Simulation summary

CaGaGeH (P3m1) by r2SCAN+rVV10 → volume 17.2 Å³/atom; vs measured: volume = 17.90 Å³/atom (diffraction)